oP10-FeB4, biaxially strained by -1.6% in the (100) plane; PBEsol; lattice constant a 4.533 Å; lattice constant b 5.181 Å; lattice constant c 2.942 Å; density 4.762 g/cm³; mean distance to the nearest neighbour 1.746 Å; shortest distance from Fe to its first shell of neighbours 1.981 Å [lab value: FeB4 (orthorhombic Pnnm): a = 4.579, b = 5.298, c = 2.999 Å (single crystal X-ray diffraction, on the paper's own axes)]
AlSe (I4/mcm); PBEsol; lowest optical phonon at the zone centre (negative if imaginary) -118.2 cm⁻¹
TaMoSn2S8 (Pmm2); r²SCAN+D3(BJ); formation energy -0.56 eV/atom
InGaSe2 (No. 186), biaxially strained by -1.5% in the (0001) plane; PBE+D3(BJ); energy relative to the unstrained cell 3.869 meV/atom; mean in-plane stress, positive in tension -1.466 GPa
Sr2Fe7F18 (No. 2); PBE+U; volume 13.8 Å³/atom
NaLaTi2O6 (No. 123); PBE; volume 11.9 Å³/atom
Na4SeSO8 (No. 22), ε_[100] = -2.4%, uniaxial; r2SCAN; energy relative to the unstrained cell 1.731 meV/atom; uniaxial stress, positive in tension -1.746 GPa
Pb2PNbO6 (No. 25), lattice parameters set to Pb2AsNbO6 values; revPBE; computed smallest direct gap 1.130 eV
ζ′-Au5Sn, biaxially strained by +0.75% in the (0001) plane; LAK; density of states within about 0.2 eV of the Fermi level 0.270 states/eV per atom
NbSe2, sheet, +1.2% biaxial strain in its plane; PBE; work function 5.56 eV
beta-tin Ge; PBE; density 6.262 g/cm³; mean distance to the nearest neighbour 2.700 Å; lattice constant a 5.209 Å; lattice constant c 2.839 Å; shortest distance from Ge to another atom 2.700 Å [lab value: Ge (fcc, Fd-3m): density = 5.32 g/cm³ (293 K)]
Al4PAs3 (No. 156); GFN1-xTB (tight binding) (remark: without LO-TO splitting); highest zone-center phonon 414 cm-1